{"formula": "K₂NiPuO₆", "sg": "I4/mmm, #139", "xc": "r2SCAN+U", "volume [Å³ per atom]": 13}
{"formula": "Cs₂CePa₂Se₆", "sg": "C2/m, #12", "xc": "r2SCAN+rVV10", "volume [Å³ per atom]": 37}
{"formula": "Ru₂TaSn", "sg": "I4/mmm, #139", "xc": "r2SCAN", "volume [Å³ per atom]": 16}
{"formula": "NdPt₃B", "sg": "P4mm, #99", "xc": "r2SCAN", "volume [Å³ per atom]": 16, "measured": "volume = 16.06 Å³/atom (diffraction)"}
{"formula": "UHTeI", "sg": "R3m, #160", "xc": "r2SCAN+rVV10", "volume [Å³ per atom]": 26}
{"formula": "TiS2", "sg": "I4/m", "xc": "r2SCAN", "volume [Å³ per atom]": 23, "measured": "TiS2 (C2/m): volume = 39.12 Å³/atom (diffraction)"}
{"formula": "RbSbCl₂F₂", "sg": "P2/c, #13", "xc": "r2SCAN+rVV10", "volume [Å³ per atom]": 24}
{"formula": "Zr2Zn16In", "sg": "R3m", "xc": "r2SCAN", "volume [Å³ per atom]": 15}
{"formula": "YAgAu", "sg": "P4/mmm, #123", "xc": "r2SCAN", "volume [Å³ per atom]": 21}
{"formula": "Rb2Sc2NpSe6", "sg": "C2/m", "xc": "r2SCAN+rVV10", "volume [Å³ per atom]": 30}
{"formula": "AgPtTeO₆", "sg": "C2/c, #15", "xc": "r2SCAN", "volume [Å³ per atom]": 13}
{"formula": "PdTeBrCl", "sg": "P-1", "xc": "r2SCAN+rVV10", "volume [Å³ per atom]": 25}